Computed values

According to B1WC, Fr2LuAgBr6 [Fm-3m] (+1.5% uniaxial strain along [110]) has a calculated direct band gap of 4.387 eV.
At the PET-MAD-S 1.6 (machine-learned potential) level, AlVO4 (aluminum orthovanadate) [#227] (remark: without LO-TO splitting) shows a highest Γ-point phonon frequency of 983 1/cm.
At the hybrid DFT (HSE06) level, MgTiAuZn [#216] (on the lattice of MgZrAuZn) shows an average DOS within approximately ±0.2 eV of the Fermi level of 0.417 states/eV per atom and a mean Fermi speed of 5.165 10⁵ m/s.
At the HSE06+BSE level, Sc2H2ClBr3 [#156] shows a ground-state direct-exciton binding energy of 0.541 eV, a lowest bright exciton energy of 3.312 eV and a refractive index n at 589 nm with electron-hole interaction of 2.451.
According to DFT (PBEsol), Mg2Zn4TeSSe4 [#12] (on the lattice of Mg2Cd4TeSSe4) has a minimum optical phonon frequency ω_min at the Γ point (imaginary modes negative) of -116.0 1/cm.
According to PET-MAD-S 1.6 (machine-learned potential), NbZrC [#156] has a ΔEf of -0.67 eV/atom.
At the HSEsol level, CaO2 (calcium peroxide) [#63] (-3% biaxial strain in the (001) plane) shows a calculated direct band gap of 5.174 eV.
At the DFT (PBEsol) level, BaSrTiS4 [P21/m] shows a bulk modulus K of 35 GPa.
At the PET-MAD-S 1.6+D3(BJ) (machine-learned potential) level, ordered LiGaSe1.5Te0.5 [#5] shows a minimum optical phonon frequency ω_min at the Γ point (imaginary modes negative) of 62.79 1/cm.
At the DFT (r2SCAN) level, Sc2MnAuC [#123] (at 2 GPa) (remark: not the ground state) shows a net magnetization of 0.62 Bohr magnetons per atom.
According to DFT (r2SCAN), ordered Ba2Sn0.5Ge0.5Se0.5S3.5 [#1] has an average distance d_avg from Ge to the 4 nearest atoms of 2.254 Å.
In the lab, MgO2 (Pa-3) shows an optical gap of 4.41 eV (nanostructure, UV-Vis absorption). According to RS-DDH, cubic magnesium peroxide (-0.5% biaxial strain in the (001) plane) has a calculated band gap Eg of 8.19 eV.
According to optB86b-vdW, ZrTi3Sb2P2 [P3m1] has a V/N of 18.7 Å³ per atom.
According to DFT (r2SCAN), ordered SrGe2Te2.5S0.5 [#12] has a ΔEf of -0.62 eV/atom.
At the PET-OMAD-S (machine-learned potential) level, ordered Cs0.5Rb0.5H2N [#6] (remark: without LO-TO splitting) shows a highest Γ-point phonon frequency of 3330 1/cm.
According to DFT (PBEsol), Sc4In2AsTe [#65] has a ΔEf of -0.68 eV/atom.
At the r2SCAN+D3(BJ) level, TeS2 (tellurium disulfide) [#5] (+3.6% biaxial strain in the (100) plane) shows a lattice parameter c of 5.080 Å, a density of 3.864 g/cm³, a mean nearest-neighbour distance of 2.207 Å, a shortest S–neighbor distance in the first coordination shell of 2.074 Å, a maximum first-shell S–neighbour separation r_max of 2.074 Å and a perpendicular strain ε⊥ along the (100) normal of -5.465 %.
At the optB88-vdW level, Ba3HfSn2O9 [P-3m1] (remark: doubtful: it includes the strain energy of another functional's geometry) shows a ΔEf of -2.93 eV/atom.
At the PET-OMAD-S (machine-learned potential) level, zinc-blende Si0.5Ge0.5 (+2.4% uniaxial strain along [001]) shows a minimum optical phonon frequency ω_min at the Γ point (imaginary modes negative) of 397.8 1/cm.
According to MACE-MPA-0 (machine-learned potential), YNi [#63] (remark: without LO-TO splitting) has a highest Γ-point phonon frequency of 168 1/cm.
According to HSE06@PBE, MgCN2 (magnesium cyanamide) [#166] has a calculated direct band gap of 5.864 eV.
According to DFT (r2SCAN), Ag2ZnSiSe3S [#31] has a me* of 0.16 mₑ.
At the DFT (PBEsol) level, RbSrCO3F [#187] (+2% biaxial strain in the (10-10) plane) shows a static dielectric constant of 8.2.
According to PET-OMAD-S (machine-learned potential), AsNO [Cc] has a mean κ_lat (T = 300 K) of 25.35 W m-1 K-1 and a κl,avg (300 K, no isotope scattering) of 25.36 W m-1 K-1.
At the GAM level, Au3Co2NiO6 [#12] (remark: not the ground state; doubtful: it includes the strain energy of another functional's geometry) shows a ΔEf of -0.26 eV/atom.
Measurements on NaH (Fm-3m) find a volume of 14.53 Å³/atom (diffraction). According to optB88-vdW, NaH [P63/mmc] has a V/N of 13.5 Å³ per atom.
At the DFT (r2SCAN) level, ZrAs (zirconium monoarsenide) [#160] shows a basal-plane resistivity scaling figure of merit (ρ0λ) of 46.50 10⁻¹⁶ Ω m² and a ρ × λ parallel to the c axis of 87.97 10⁻¹⁶ Ω m².
According to vdW-DF2, ordered GaP0.2As0.4Sb0.4 [#44] has a calculated band gap Eg of 0.00 eV.
Measurements on La2O3 (C-form, Ia-3) find an optical gap of 5.6 eV (film, onset of strong absorption, UV absorption edge). At the BEEF-vdW level, hexagonal lanthanum(III) oxide shows a calculated direct band gap of 4.011 eV.
At the PBEsol+DMFT level, FePd2Cu [#69] shows a maximum long-time d-shell magnetic moment in the paramagnetic phase of 2.905 Bohr magnetons and a largest instantaneous d-shell moment m_inst of 3.014 Bohr magnetons.
At the DFT (PBEsol) level, La3FeO [#221] shows a V/N of 23.8 Å³ per atom.
According to PET-OMat-S (machine-learned potential), Ag2CuAl3 [#6] has a polycrystalline shear modulus in the Voigt-Reuss-Hill approximation of 27.16 GPa, a VRH Young's modulus of 74.35 GPa, a Poisson's ratio νH in the Hill approximation of 0.369, a longitudinal sound speed in the polycrystalline material of 4.554 km s⁻¹, a polycrystalline transverse sound velocity of 2.077 km s⁻¹ and an elastic Debye temperature θD of 277.6 K.